Simulation summary

crystal, symmetry, system, functional, remark, result, lab value
InAlPAs, R3m, -1.5% biaxial strain in the (0001) plane, AM05, doubtful, CBM effective mass 0.08 m_0, -
MgZn3O4, Pm, +3% shear strain between [100] and [001], PBE+D3, -, reciprocal of the direction-averaged inverse hole effective mass 0.638 m_0, -
Zn2Ni3O5, R-3m, "collinear AFM, moments changing sign from one (11-20) plane to the next", DFT (PBE), -, magnetic moment 0.03 μ_B/atom, -
Se3As2S11, P-1, uniaxially strained by -1.6% along [001], PBE+D3(BJ), -, "reciprocal of the direction-averaged inverse hole effective mass 1.096 m_0; energy difference ΔE with respect to the unstrained lattice 0.701 meV/atom; σ (uniaxial, tension positive) -0.578 GPa", -
Hf2ZrNbN4, P3m1, pressure: 5 GPa, DFT (PBE), -, electronic density of states near the Fermi level (within about 0.2 eV) 0.471 states/eV per atom, -
AuSbSn2, P-3m1, -, DFT (PBEsol), -, electronic density of states near the Fermi level (within about 0.2 eV) 0.477 states/eV per atom, -
Mg2MnIr5B2, P4/mbm, -, DFT (PBE), -, ΔHf -0.43 eV atom⁻¹, -
PbAl2HfO6, R32, -, TPSS, -, calculated minimum direct band gap 3.238 eV, -
PtAgCu2, P2/m, ε_biax = -1% in the (001) plane, EAM (force field), -, energy difference ΔE with respect to the unstrained lattice 2.169 meV/atom; average in-plane stress (tensile positive) -2.602 GPa, -
B3 AlSb, -, ε_biax = +1% in the (111) plane, DFT (PBEsol), doubtful, εs 13.5, unstrained AlSb (F-43m): static permittivity = 12.04
zinc-blende SiGe, -, -, Tersoff (force field), -, total energy with respect to the Cm structure 1.01 meV/atom, -
Cu2O, Pn-3m, -, DFT (r2SCAN), doubtful, frequency of the lowest Γ-point optical mode (negative values denote imaginary frequencies) 71.44 cm⁻¹, -
CdCO3, R-3c, with the lattice vectors of MgCO3, DFT (PBEsol), -, mean nearest-neighbour distance 1.435 Å; average distance from the Cd site to its 6 nearest neighbors 2.112 Å, -
BiSbTe3, C2/m, -, hybrid DFT (HSE06), -, calculated VBM–CBM gap 0.29 eV, -
LaNiHgSi, Cmmm, -, DFT (PBE), -, average volume per atom 20.8 Å3/atom, -
TaW2Mo3N6, P3m1, +1.5% biaxial strain in the (11-20) plane, DFT (PBE), -, electronic density of states near the Fermi level (within about 0.4 eV) 0.697 states/eV per atom; energy difference ΔE with respect to the unstrained lattice 6.245 meV/atom; average in-plane stress (tensile positive) 5.602 GPa, -
Sr2NiTeO6, I4/m, uniaxially strained by +1% along [001], hybrid DFT (HSE06), not the ground state, calculated VBM–CBM gap 3.64 eV, "Sr2NiTeO6 (C2/m): optical gap = 3.71 eV (from a Tauc plot for direct transitions, at 298 K, by diffuse reflectance, on a powder)"
PbCl2, -, "2D slab, with the lattice vectors of PbBr2", DFT (PBEsol), -, E_vac − E_VBM 7.20 eV, -
HfMoCO, P3m1, with the lattice vectors of HfMoCN, DFT-LDA, -, mean nearest-neighbour distance 2.182 Å; average distance from the O site to its 6 nearest neighbors 2.243 Å, -
GdTaO4, P2/c, "(100) in-plane biaxial strain of +4.5%, no out-of-plane cell relaxation", DFT (PBEsol), -, largest single-site spin moment (m_max) 6.788 Bohr magnetons; energy difference ΔE with respect to the unstrained lattice 45.98 meV/atom; average in-plane stress (tensile positive) 11.80 GPa, -
Na2Bi2S3Se, Imm2, uniaxially strained by -1.6% along [001], DFT (PBE), -, average volume per atom 24.5 Å3/atom, -
HfWO5, C2, -, DFT (r2SCAN), -, unit-cell parameter a 12.89 Å; lattice parameter b 4.881 Å; lattice parameter c 5.575 Å; ρ 8.608 g/cm3; mean nearest-neighbour distance 1.896 Å; conventional-cell β 103.4 °, -
TaV7N8, Fmm2, -, PET-OMat-S (machine-learned potential), -, frequency of the lowest Γ-point optical mode (negative values denote imaginary frequencies) 222.4 cm⁻¹, -
Sr2TiSnO6, P4/mmm, on the lattice of Ba2TiSnO6, DFT (PBE), -, bulk elastic modulus 120 GPa, -